Benchmark for PbMoP2O8 (C2/c)

Volume: calculated: r2SCAN+U 13.57 Å³/atom | experiment: 13.36 Å³/atom (diffraction)